Calculated properties

CoTaScSi2 (C2/m, No. 12) was studied in DFT (r2SCAN), where its a-axis length equals 9.501 Å, its unit-cell parameter b equals 3.877 Å, its c-axis lattice parameter equals 9.106 Å, its density equals 7.704 g cm⁻³, its mean nearest-neighbor separation equals 2.402 Å and its conventional unit cell angle β equals 118.8 °.

Within DFT (r2SCAN), Pt5Ru (C2/m, No. 12) (at 16 GPa) is found to have an a-axis length of 9.006 Å, a unit-cell parameter b of 2.721 Å, a c-axis lattice parameter of 7.716 Å, a density of 20.90 g cm⁻³, a mean nearest-neighbor separation of 2.690 Å and a ⟨d⟩ from the Ru site to its 12 NNs of 2.699 Å.

Within DFT (r2SCAN), TiZrHf2Si4 (Pm, No. 6) (-1.5% uniaxial strain along [100]) is found to have an a-axis length of 5.122 Å, a unit-cell parameter b of 3.753 Å, a c-axis lattice parameter of 6.850 Å, a density of 7.673 g cm⁻³, a mean nearest-neighbor separation of 2.546 Å and a minimum first-shell distance around Zr of 2.686 Å.

Within DFT (r2SCAN), Ba2LaRuO6 (P-1) is found to have an a-axis length of 6.025 Å, a unit-cell parameter b of 6.025 Å, a c-axis lattice parameter of 6.058 Å, a density of 6.468 g cm⁻³ and a mean nearest-neighbor separation of 2.160 Å.

SnHfSe4 (P-3m1, No. 164) (+2% biaxial strain in the (0001) plane) was studied in r²SCAN+D3(BJ), where its a-axis length equals 3.860 Å, its c-axis lattice parameter equals 12.30 Å, its density equals 6.413 g cm⁻³, its mean nearest-neighbor separation equals 2.705 Å, its minimum first-shell distance around Sn equals 2.722 Å and its longest center-to-vertex distance in the Sn coordination polyhedron equals 2.722 Å.

Within DFT (r2SCAN), CdCu2GeSe2Te2 (Fmm2, No. 42) (-2.4% uniaxial strain along [100]) is found to have an a-axis length of 8.246 Å, a unit-cell parameter b of 8.492 Å, a c-axis lattice parameter of 11.70 Å, a density of 5.879 g cm⁻³, a mean nearest-neighbor separation of 2.492 Å and a minimum first-shell distance around Te of 2.549 Å.

Within DFT (r2SCAN), Ge13SiC2 (Cm) is found to have an a-axis length of 25.72 Å, a unit-cell parameter b of 3.812 Å, a c-axis lattice parameter of 6.594 Å, a density of 5.287 g cm⁻³, a mean nearest-neighbor separation of 2.239 Å and a conventional unit cell angle β of 104.5 °.

Within DFT (r2SCAN), Sc5AlGaN7 (R3m) (-1% biaxial strain in the (0001) plane) is found to have an a-axis length of 3.091 Å, a c-axis lattice parameter of 53.53 Å, a density of 4.718 g cm⁻³, a mean nearest-neighbor separation of 2.182 Å, a minimum first-shell distance around Al of 2.109 Å and a longest center-to-vertex distance in the Al coordination polyhedron of 2.111 Å.

WCeO4 (C2/c, No. 15) was studied in DFT-PBEsol, where its a-axis length equals 6.755 Å, its unit-cell parameter b equals 11.30 Å, its c-axis lattice parameter equals 5.073 Å, its density equals 8.458 g cm⁻³, its mean nearest-neighbor separation equals 1.979 Å and its conventional unit cell angle β equals 128.1 °.

MoNbO5 (Amm2, No. 38) (at 2 GPa) was studied in DFT (r2SCAN), where its a-axis length equals 3.785 Å, its unit-cell parameter b equals 3.841 Å, its c-axis lattice parameter equals 12.87 Å, its density equals 4.774 g cm⁻³, its mean nearest-neighbor separation equals 1.893 Å and its ⟨d⟩ from the Nb site to its 6 NNs equals 2.022 Å.

Within DFT-PBEsol, Hf3Co2Ge4 (C2/m, No. 12) is found to have an a-axis length of 9.962 Å, a unit-cell parameter b of 3.969 Å, a c-axis lattice parameter of 7.577 Å, a density of 11.10 g cm⁻³, a mean nearest-neighbor separation of 2.431 Å and a conventional unit cell angle β of 109.5 °.

TiCr2Te2Se2 (Cm, No. 8) (-0.5% uniaxial strain along [100]) was studied in DFT-PBEsol, where its a-axis length equals 13.54 Å, its unit-cell parameter b equals 3.710 Å, its c-axis lattice parameter equals 6.656 Å, its density equals 6.413 g cm⁻³, its mean nearest-neighbor separation equals 2.565 Å and its minimum first-shell distance around Ti equals 2.544 Å.

COTe (R3m, No. 160) (at 1 GPa) was studied in HSE06+D3, where its a-axis length equals 6.595 Å, its c-axis lattice parameter equals 6.161 Å, its density equals 3.340 g cm⁻³, its mean nearest-neighbor separation equals 1.412 Å, its minimum first-shell distance around O equals 1.157 Å and its longest center-to-vertex distance in the O coordination polyhedron equals 1.157 Å.

strontium metatantalate (SrTa2O6) (P4/mmm, No. 123) was studied in hybrid DFT (HSE06), where its a-axis length equals 3.929 Å, its c-axis lattice parameter equals 7.957 Å, its density equals 7.375 g cm⁻³, its mean nearest-neighbor separation equals 2.044 Å, its minimum first-shell distance around Ta equals 1.906 Å and its longest center-to-vertex distance in the Ta coordination polyhedron equals 2.073 Å.

Within DFT (r2SCAN), Hf2TaNbCr8 (P-4m2) is found to have an a-axis length of 4.934 Å, a c-axis lattice parameter of 6.970 Å, a density of 10.24 g cm⁻³ and a mean nearest-neighbor separation of 2.603 Å.

Within DFT (r2SCAN), Ti5Sc3N8 (R-3m, No. 166) (-2% uniaxial strain along [1-100]) is found to have an a-axis length of 6.031 Å, a c-axis lattice parameter of 15.11 Å, a density of 5.030 g cm⁻³, a mean nearest-neighbor separation of 2.125 Å, a minimum first-shell distance around Sc of 2.183 Å and a longest center-to-vertex distance in the Sc coordination polyhedron of 2.208 Å.

Experimentally, unstrained Ag3NO3Se (R3c) has a = 8.462, c = 11.372 Å (crystal structure determination). Within DFT (r2SCAN), Ag3NO3Se (R3c, No. 161) (+0.5% uniaxial strain along [1-100]) is found to have an a-axis length of 8.482 Å, a c-axis lattice parameter of 11.55 Å, a density of 6.460 g cm⁻³, a mean nearest-neighbor separation of 1.866 Å, a minimum first-shell distance around Ag of 2.150 Å and a longest center-to-vertex distance in the Ag coordination polyhedron of 2.182 Å.

ZnHg2Cd3Te6 (P3m1, No. 156) (+2.4% biaxial strain in the (0001) plane) was studied in hybrid DFT (HSE06), where its a-axis length equals 4.695 Å, its c-axis lattice parameter equals 22.26 Å, its density equals 6.133 g cm⁻³, its mean nearest-neighbor separation equals 2.819 Å, its minimum first-shell distance around Te equals 2.676 Å and its longest center-to-vertex distance in the Te coordination polyhedron equals 2.863 Å.

Measurements on Ni2V (Immm) find a = 2.559, b = 3.549, c = 7.641 Å (diffraction, on the paper's own axes). MoPt2-type Ni2V was studied in DFT (r2SCAN), where its a-axis length equals 2.503 Å, its unit-cell parameter b equals 3.531 Å, its c-axis lattice parameter equals 7.537 Å, its density equals 8.394 g cm⁻³, its mean nearest-neighbor separation equals 2.494 Å and its minimum first-shell distance around Ni equals 2.491 Å.

Ca6LiNa2N3Se3 (C2/m, No. 12) (+1.5% biaxial strain in the (100) plane) was studied in DFT (r2SCAN), where its a-axis length equals 10.96 Å, its unit-cell parameter b equals 6.848 Å, its c-axis lattice parameter equals 8.154 Å, its density equals 3.117 g cm⁻³, its mean nearest-neighbor separation equals 2.431 Å and its minimum first-shell distance around Na equals 2.286 Å.

Within DFT (r2SCAN), AlIn5N3P3 (P3m1, No. 156) is found to have an a-axis length of 3.795 Å, a c-axis lattice parameter of 18.68 Å, a density of 5.243 g cm⁻³ and a mean nearest-neighbor separation of 2.221 Å.

Experiment gives SnRh2U2 (P4/mbm) a = 7.534 Å (X-ray diffraction). Within DFT-PBEsol, SnRh2U2 (P4/mbm, No. 127) is found to have an a-axis length of 7.531 Å, a c-axis lattice parameter of 3.484 Å, a density of 13.46 g cm⁻³, a mean nearest-neighbor separation of 2.762 Å, a minimum first-shell distance around U of 2.721 Å and a longest center-to-vertex distance in the U coordination polyhedron of 2.885 Å.

TlPd2Pt (P4/mmm, No. 123) was studied in DFT (r2SCAN), where its a-axis length equals 4.112 Å, its c-axis lattice parameter equals 3.950 Å, its density equals 15.22 g cm⁻³, its mean nearest-neighbor separation equals 2.851 Å, its minimum first-shell distance around Pd equals 2.851 Å and its longest center-to-vertex distance in the Pd coordination polyhedron equals 2.908 Å.

CaSrO2 (R-3m, No. 166) (-1% biaxial strain in the (0001) plane) was studied in hybrid DFT (HSE06), where its a-axis length equals 3.490 Å, its c-axis lattice parameter equals 17.41 Å, its density equals 4.331 g cm⁻³, its mean nearest-neighbor separation equals 2.460 Å, its minimum first-shell distance around Sr equals 2.531 Å and its longest center-to-vertex distance in the Sr coordination polyhedron equals 2.531 Å.

In experiments on CaAl2O4 (Pnma), a = 8.92, b = 2.871, c = 10.316 Å (powder, X-ray diffraction, on the paper's own axes). In experiments on CaAl2O4 (orthorhombic), the density is 2.98 g/cm³ (single crystal). Within DFT (r2SCAN), calcium ferrite-type CaAl2O4 (Pnma, No. 62) is found to have an a-axis length of 8.914 Å, a unit-cell parameter b of 2.868 Å, a c-axis lattice parameter of 10.32 Å, a density of 3.978 g cm⁻³, a mean nearest-neighbor separation of 1.973 Å and a minimum first-shell distance around O of 1.891 Å.

Within DFT (r2SCAN), SnGe5SeTe5 (Cm) (-1.5% uniaxial strain along [001]) is found to have an a-axis length of 23.39 Å, a unit-cell parameter b of 4.212 Å, a c-axis lattice parameter of 7.159 Å, a density of 5.901 g cm⁻³, a mean nearest-neighbor separation of 2.765 Å and a minimum first-shell distance around Sn of 2.818 Å.

SrPd2SnP (I4mm) (+2.4% biaxial strain in the (001) plane) was studied in DFT (r2SCAN), where its a-axis length equals 4.561 Å, its c-axis lattice parameter equals 10.12 Å, its density equals 7.097 g cm⁻³, its mean nearest-neighbor separation equals 2.679 Å, its minimum first-shell distance around Sn equals 2.643 Å and its longest center-to-vertex distance in the Sn coordination polyhedron equals 2.694 Å.

Within DFT (r2SCAN), Pt3ReY2Si4 (P-4m2, No. 115) is found to have an a-axis length of 4.169 Å, a c-axis lattice parameter of 9.836 Å, a density of 10.31 g cm⁻³, a mean nearest-neighbor separation of 2.576 Å, a minimum first-shell distance around Re of 2.436 Å and a longest center-to-vertex distance in the Re coordination polyhedron of 2.436 Å.

Experimentally, unstrained BaRuO3 (9R, R-3m) has a = 5.747, c = 21.602 Å. 9R-BaRuO3 (R-3m) (-2% biaxial strain in the (0001) plane) was studied in DFT (r2SCAN), where its a-axis length equals 5.639 Å, its c-axis lattice parameter equals 21.83 Å, its density equals 7.120 g cm⁻³, its mean nearest-neighbor separation equals 2.151 Å, its minimum first-shell distance around Ru equals 1.964 Å and its longest center-to-vertex distance in the Ru coordination polyhedron equals 2.004 Å.

Ru2IrO6 (P-3m1) (-1.6% biaxial strain in the (0001) plane) was studied in DFT (r2SCAN), where its a-axis length equals 3.390 Å, its c-axis lattice parameter equals 8.443 Å, its density equals 9.690 g cm⁻³, its mean nearest-neighbor separation equals 2.081 Å, its minimum first-shell distance around Ru equals 2.079 Å and its longest center-to-vertex distance in the Ru coordination polyhedron equals 2.129 Å.

MoLi2Te4 (I-42m, No. 121) (at 2 GPa) was studied in r²SCAN+rVV10, where its a-axis length equals 6.245 Å, its c-axis lattice parameter equals 10.50 Å, its density equals 5.030 g cm⁻³, its mean nearest-neighbor separation equals 2.578 Å, its minimum first-shell distance around Mo equals 2.534 Å and its longest center-to-vertex distance in the Mo coordination polyhedron equals 2.534 Å.

Measurements on unstrained Mn3N2 (I4/mmm) find a = 2.977, c = 12.265 Å (powder, XRD Rietveld refinement). manganese(II) nitride (Mn3N2) (I4/mmm, No. 139) (+3% uniaxial strain along [001]) was studied in DFT-PBEsol (remark: not the ground state), where its a-axis length equals 2.773 Å, its c-axis lattice parameter equals 12.22 Å, its density equals 6.817 g cm⁻³, its mean nearest-neighbor separation equals 1.931 Å, its minimum first-shell distance around Mn equals 1.895 Å and its longest center-to-vertex distance in the Mn coordination polyhedron equals 2.014 Å.